First-principles data

[r²SCAN+U] KCu3Cl6 (#12): largest sphere-integrated spin magnetic moment = 0.42 Bohr magnetons
[r²SCAN] Fe6NiGe6 (Immm): largest sphere-integrated spin magnetic moment = 2.41 Bohr magnetons, altermagnetic stabilisation energy, min E_other − min EAM = -97 meV per magnetic atom
[r²SCAN] MnPd3Pt4 (#12): largest sphere-integrated spin magnetic moment = 4.12 Bohr magnetons
[r²SCAN] Hg2Ru2O7 (Fd-3m): largest sphere-integrated spin magnetic moment = 1.30 Bohr magnetons, altermagnetic stabilisation energy, min E_other − min EAM = -16 meV per magnetic atom
[r²SCAN] Cr2MnSnN (P4/mmm): largest sphere-integrated spin magnetic moment = 3.35 Bohr magnetons
[r²SCAN] CeB2C (#166): largest sphere-integrated spin magnetic moment = 0.61 Bohr magnetons
[r²SCAN] SrLa3Fe (Pm-3m): largest sphere-integrated spin magnetic moment = 1.77 Bohr magnetons
[r²SCAN+U] monoclinic CoGeO3: largest sphere-integrated spin magnetic moment = 2.62 Bohr magnetons [measured: ordered moment = 2.86 μB (single crystal, for Co, 3 K, single-crystal neutron diffraction)]
[r²SCAN] ScMn2GeC (Cmcm): largest sphere-integrated spin magnetic moment = 2.40 Bohr magnetons, altermagnetic stabilisation energy, min E_other − min EAM = -212 meV per magnetic atom
[r²SCAN] Na3HfV2Se6 (#12): largest sphere-integrated spin magnetic moment = 2.15 Bohr magnetons
[r²SCAN] Ca2YRuO6 (P21/c): largest sphere-integrated spin magnetic moment = 1.61 Bohr magnetons, altermagnetic stabilisation energy, min E_other − min EAM = -0.3 meV per magnetic atom
[r²SCAN+U] CrSb(SeO3)4 (#14): largest sphere-integrated spin magnetic moment = 2.42 Bohr magnetons, avg. spin splitting (VBM − 1 eV to VBM) = 0.006 eV, splitting between spin-up and spin-down bands averaged over the bottom 1 eV of empty states = 0.045 eV, altermagnetic stabilisation energy, min E_other − min EAM = 0.0 meV per magnetic atom
[r²SCAN+U] Sr3MnSn2O9 (#164): largest sphere-integrated spin magnetic moment = 2.60 Bohr magnetons
[r²SCAN+rVV10] K2AuU2Se6 (#12): largest sphere-integrated spin magnetic moment = 1.71 Bohr magnetons
[r²SCAN+U] Cu2Mg(PO4)2 (C2): largest sphere-integrated spin magnetic moment = 0.76 Bohr magnetons
[r²SCAN] Ti5Mn4Rh (#123): largest sphere-integrated spin magnetic moment = 2.27 Bohr magnetons